{"formula": "SnSi3C2Ge2", "sg": "Pm", "case": "at 15 GPa", "xc": "PET-OMAD-S (machine-learned potential)", "volume per atom [Å3/atom]": 13.9}
{"formula": "rhombohedral Al1 Fe2 O6 Sc1", "sg": "R3, rhombohedral", "xc": "PET-OMat-S (machine-learned potential)", "volume per atom [Å3/atom]": 10.4}
{"formula": "monoclinic Hf1 Pt1 S4", "sg": "P2/m, monoclinic", "xc": "PBE+D3(BJ)", "volume per atom [Å3/atom]": 19.7}
{"formula": "cubic Al4 Cd1 O8 Zn1", "sg": "F-43m, cubic", "xc": "optB88-vdW", "volume per atom [Å3/atom]": 10.4}
{"formula": "trigonal C2 Si1 Zr1", "sg": "P3m1, trigonal", "xc": "PET-MAD-S 1.6 (machine-learned potential)", "volume per atom [Å3/atom]": 13.4}
{"formula": "cubic C1 Ge3 Si4", "sg": "P-43m, cubic", "xc": "GFN1-xTB (tight binding)", "volume per atom [Å3/atom]": 19.5}
{"formula": "Sn6SiC5", "sg": "Cm", "case": "at 4 GPa", "xc": "PBEsol", "volume per atom [Å3/atom]": 16.3}
{"formula": "tetragonal BST 50/50", "sg": "P4/mmm, tetragonal", "case": "P4/mmm order with 67% unlike pairs", "xc": "PBEsol", "remark": "doubtful: the cells may differ in a second way, such as a distortion that only some of them made, so their differences needn't come from the stated change", "volume per atom [Å3/atom]": 12.2}
{"formula": "hexagonal Ag1 Fe1 P1", "sg": "P-62m, hexagonal", "xc": "PBE", "volume per atom [Å3/atom]": 15.0}
{"formula": "dhcp Al", "sg": "P63/mmc", "case": "+2% biaxial strain in the (0001) plane", "experiment": "unstrained Al (Fm-3m): volume = 16.60 Å³/atom (diffraction)", "xc": "PBE", "volume per atom [Å3/atom]": 17.0}
{"formula": "InAlP2", "sg": "P3m1", "xc": "PET-MAD-S 1.6+D3(BJ) (machine-learned potential)", "volume per atom [Å3/atom]": 22.7}
{"formula": "cubic Bi1 Li1 Pt1 Rh1", "sg": "F-43m, cubic", "case": "at 3 GPa", "xc": "PBE", "volume per atom [Å3/atom]": 16.6}
{"formula": "NbWS4", "sg": "Cm", "xc": "rev-vdW-DF2", "volume per atom [Å3/atom]": 18.4}
{"formula": "Ba2SrTi3O9", "sg": "Cmmm", "case": "+3% biaxial strain in the (001) plane", "xc": "PBEsol", "volume per atom [Å3/atom]": 12.8}
{"formula": "InAl3Sb4", "sg": "Amm2", "xc": "PBEsol", "volume per atom [Å3/atom]": 30.6}
{"formula": "tetragonal Ag1 As2 Ni1 Sr1", "sg": "I-4m2, tetragonal", "case": "+1% biaxial strain in the (001) plane", "xc": "MACE-MPA-0 (machine-learned potential)", "volume per atom [Å3/atom]": 20.6}
{"formula": "tetragonal C4 Hf1 Nb1 Ta2", "sg": "I4/mmm, tetragonal", "case": "+2.25% biaxial strain in the (110) plane", "xc": "PET-MAD-S 1.6 (machine-learned potential)", "volume per atom [Å3/atom]": 11.7}
{"formula": "cubic copper", "sg": "Fd-3m, cubic", "experiment": "Cu (Fm-3m): volume = 11.81 Å³/atom (diffraction)", "xc": "PET-OMat-S (machine-learned potential)", "volume per atom [Å3/atom]": 12.5}
{"formula": "ScY2Al3N6", "sg": "P3m1", "xc": "MACE-MPA-0 (machine-learned potential)", "volume per atom [Å3/atom]": 13.8}
{"formula": "Pb2AsI", "sg": "Amm2", "case": "at 1 GPa", "xc": "LDA", "volume per atom [Å3/atom]": 29.6}
{"formula": "tetragonal Hf3 N7 Ti1 Zr3", "sg": "I4mm, tetragonal", "case": "-3.6% biaxial strain in the (100) plane", "xc": "PBE", "volume per atom [Å3/atom]": 11.1}
{"formula": "Mg3S2Se", "sg": "I4/mmm", "xc": "TPSS", "volume per atom [Å3/atom]": 18.8}
{"formula": "CuSbI4", "sg": "P2/m", "xc": "MACE-MPA-0+D3(BJ) (machine-learned potential)", "volume per atom [Å3/atom]": 34.2}
{"formula": "monoclinic O4 Si1 Sn1", "sg": "P21, monoclinic", "case": "-0.5% biaxial strain in the (010) plane", "xc": "rigid-ion Morse (force field)", "remark": "doubtful: it relaxed to a cell whose proportions differ from the given one's by over 8%", "volume per atom [Å3/atom]": 14.4}
{"formula": "ZrNb3O8", "sg": "Pmmm", "xc": "PBEsol", "volume per atom [Å3/atom]": 12.0}
{"formula": "orthorhombic Co1 Mn1 Ni1 Pt1", "sg": "Pmmm, orthorhombic", "case": "-1.5% biaxial strain in the (001) plane", "xc": "SevenNet-0 (machine-learned potential)", "volume per atom [Å3/atom]": 12.3}
{"formula": "Si2GeSn", "sg": "P-4m2", "case": "-1.5% biaxial strain in the (001) plane", "xc": "PBE", "volume per atom [Å3/atom]": 24.4}
{"formula": "SnSiGe2", "sg": "P3m1", "xc": "PET-MAD-S 1.6+D3(BJ) (machine-learned potential)", "volume per atom [Å3/atom]": 24.8}
{"formula": "orthorhombic disilicon dinitride oxide", "sg": "Cmc21, orthorhombic", "case": "at 4 GPa", "experiment": "Si2N2O (Cmc21) at ambient pressure: volume = 11.82 Å³/atom (diffraction)", "xc": "PBEsol", "volume per atom [Å3/atom]": 11.6}
{"formula": "RhSb3", "sg": "Im-3", "experiment": "volume = 24.59 Å³/atom (diffraction)", "xc": "revTPSS", "volume per atom [Å3/atom]": 24.7}
{"formula": "monoclinic Al4 C1 N3 Ti8", "sg": "P2/m, monoclinic", "case": "+3% biaxial strain in the (001) plane", "xc": "PET-OMAD-S (machine-learned potential)", "volume per atom [Å3/atom]": 13.6}
{"formula": "monoclinic Ge1 Pt8 Si3", "sg": "P2/m, monoclinic", "case": "-0.5% biaxial strain in the (001) plane", "xc": "PET-OMAD-S (machine-learned potential)", "volume per atom [Å3/atom]": 15.5}